With PBEsol, we obtain for ordered Ga0.75Al0.25As(11-20) surface [P3m1] (8.0 Å film) an ionization energy of 5.30 eV.
Calculations on Zr substituting for Hf in monoclinic HfO2 [P21/c] (1 in 8) with r2SCAN+rVV10 (remark: doubtful: it includes the strain energy of another functional's geometry) yield a substitution energy of 0.16 eV.
With PBE, we obtain for ordered Sb2Se1.5Te1.5 [C2/m] (remark: doubtful: the gap is so narrow that the bands may be inverted) a hole mass (harmonic mean over directions) of 0.230 m_e.
With r2SCAN, we obtain for ordered Sn2.5Ge0.5N4 [Pm] a mean electron effective mass of 0.13 m_e.
With r2SCAN, we obtain for HfTi2(100) surface [C2/m] (4.8 Å film) a density of states within about 0.2 eV of the Fermi level of 1.590 states/eV per atom.
With PBEsol, we obtain for the (100) surface of Co2GeSi [C2/m] (11.6 Å film) a density of states within about 0.2 eV of the Fermi level of 0.680 states/eV per atom.
Calculations on a sheet of VSnSe4 [C2/m] (1 layer) with PBE+D3(BJ) yield a work function of 5.42 eV.
Calculations on ordered InAs0.6Sb0.4 [Cm] with PBEsol yield a formation energy of -0.13 eV/atom.
Calculations on the Mn_Zn defect in ordered ZnS0.5Se0.5 [P-4m2] (25% Mn) with HSE06 yield a theoretical widest gap near the Fermi level of 2.480 eV, a theoretical gap between filled and empty levels of 2.480 eV, a net spin moment of the cell of 5 μB and a largest spin moment on one atom of 4.428 μB.
With LDA, we obtain for ordered Mg0.5Zn0.5O(010) surface [Cmmm] (7.7 Å film) a mean distance to the nearest neighbour of 1.883 Å, a distance between the film's outermost nuclei of 6.823 Å and a shortest distance between two atoms of 1.871 Å.
With HSE06@PBE, we obtain for the Bi_S defect in S [P3_121] (1 in 27) a theoretical gap between filled and empty levels of 1.564 eV, a net spin moment of the cell of 1 μB and a largest spin moment on one atom of 0.275 μB.
With PBE, we obtain for the (100) surface of cassiterite (SnO2) (9.7 Å film) a mean distance to the nearest neighbour of 2.051 Å, a distance between the film's outermost nuclei of 9.384 Å and a shortest distance between two atoms of 2.021 Å.
With LDA, we obtain for Mg2CdCuZn4O8 [Pm] a formation energy of -1.81 eV/atom.
With LDA, we obtain for Zr6AlSn [Pm-3] a density of states within about 0.4 eV of the Fermi level of 1.225 states/eV per atom.
Calculations on Ge5C7 [Cm] with PET-MAD-S 1.6 (machine-learned potential) yield a volume of 12.4 Å³/atom.
With LDA, we obtain for 4H-ZnSe(10-10) surface (6.9 Å film) an electron affinity of 4.39 eV. When ZnSe (F-43m) is measured, the electron affinity is 4.09 eV (300 K).
With MACE-MPA-0 (machine-learned potential), we obtain for Sc2O3 [R-3] a volume of 12.6 Å³/atom. Experimentally, Sc2O3 (Ia-3) has a volume of 11.92 Å³/atom (diffraction).
With PBE, we obtain for thortveitite-type Sc2Si2O7(110) surface (5.1 Å film) (remark: doubtful: it includes the strain energy of another functional's geometry) a surface energy of 0.89 J/m2.
With revPBE, we obtain for WAl5(10-10) surface [P6_322] (8.5 Å film) a density of states within about 0.2 eV of the Fermi level of 0.493 states/eV per atom.
With LDA, we obtain for the (001) surface of Ruddlesden-Popper Ba2ZrO4 [I4/mmm] (20.2 Å film) an electron affinity of 1.21 eV.
Calculations on PbAl2HfO6(11-20) surface [P-3m1] (7.0 Å film) with PBE yield an electron affinity of 2.88 eV.
Calculations on B27 FeB with PBE yield a volume of 7.9 Å³/atom. As measured, it has a volume of 8.23 Å³/atom (300 K, diffraction).
With AM05, we obtain for TiVSi4 [Amm2] (remark: doubtful: it includes the strain energy of another functional's geometry) a formation energy of -0.57 eV/atom.
With PBEsol, we obtain for AuAg3 [P6_3/mmc] a lattice constant a of 5.728 Å and a lattice constant c of 4.706 Å.